Calculated properties

HfSn2SSe5, sheet, +1% uniaxial strain along a shortest lattice vector
functional: DFT-PBE
resulting in-plane strain in the transverse direction: -0.265 %

MnFePtPd in Cmmm
functional: AM05
electronic density of states near the Fermi level (within about 0.2 eV): 0.993 states/eV per atom
near-EF spin polarization: -44.23 %
maximum spin magnetic moment on a single atom: 3.494 μB

HfTiO4 (hafnium titanate) in No. 119, at 5 GPa
functional: DFT-PBE
volume change: -2.660 %

GeTiO4 in No. 65
functional: DFT-r2SCAN
calculated direct band gap: 1.711 eV

MnLaSbO in No. 129
functional: DFT-r2SCAN
remark: not the ground state
electronic density of states near the Fermi level (within about 0.2 eV): 0.389 states/eV per atom
near-EF spin polarization: -44.56 %
maximum spin magnetic moment on a single atom: 4.021 μB
measured: ordered moment = 3.45 μB (for Mn, 1.5 K, neutron powder diffraction)

Cu3Ga in Pm-3m
functional: DFT-PBEsol
wavenumber of the lowest-lying optical phonon at the Brillouin zone centre (negative if imaginary): 159.2 cm⁻¹

SnHf3O8 in No. 25
functional: MACE-MPA-0 (machine-learned potential)
average volume per atom: 11.4 Å^3/atom

Sc2CoNiO6 in P4mm
functional: DFT-PBEsol
average volume per atom: 10.5 Å^3/atom